Calculated properties

| Compound | Space group | System | observed | Method | Remark | Result |
|---|---|---|---|---|---|---|
| Y2SeTe2 | P-6m2, #187 | - | - | HSEsol | - | theoretical band gap 1.29 eV |
| half-Heusler YNiBi | F-43m | - | - | r²SCAN | - | lowest optical phonon at the zone centre (negative if imaginary) 148.0 cm⁻¹ |
| MoAl2 | I4/mmm, #139 | - | - | GGA-PBEsol | - | volume 15.1 Å³/atom |
| NiAl7 | P-6m2 | +2.25% biaxial strain in the (0001) plane, other dimensions held | - | GGA-PBEsol | - | theoretical band gap 0.00 eV |
| HfAlN | Pmn21, #31 | - | - | r²SCAN | doubtful: it includes the strain energy of another functional's geometry | energy of formation -0.89 eV/atom |
| nickel disilicide | Fm-3m, #225 | - | - | GFN1-xTB (tight binding) | - | elastic constant C11 97.32 GPa; elastic constant C12 97.22 GPa; elastic constant C44 18.68 GPa |
| TaNbRu2 | I4/mmm, #139 | at p = 2.5 GPa | - | DFT-LDA | - | theoretical band gap 0.00 eV |
| Cu3NbSe3S | R3m, #160 | - | - | r²SCAN | - | hole mass (harmonic mean over directions) 0.639 m_e |
| La5ScO9 | R3 | - | - | GGA-PBEsol | - | theoretical smallest direct gap 3.861 eV |
| Pd4SiGe3 | Pm | at 5 GPa | - | r²SCAN | - | volume 15.3 Å³/atom |
| WMoSe4 | P-6m2, #187 | - | - | PBE+D3(BJ) | - | lowest optical phonon at the zone centre (negative if imaginary) 28.47 cm⁻¹; mean electronic relative permittivity 13.73; long-wavelength refractive index (mean over directions) 3.705 |
| spinel FeCr2S4 | Fd-3m | - | volume 17.85 Å³/atom (diffraction) | PET-OMat-S (machine-learned potential) | - | volume 17.7 Å³/atom |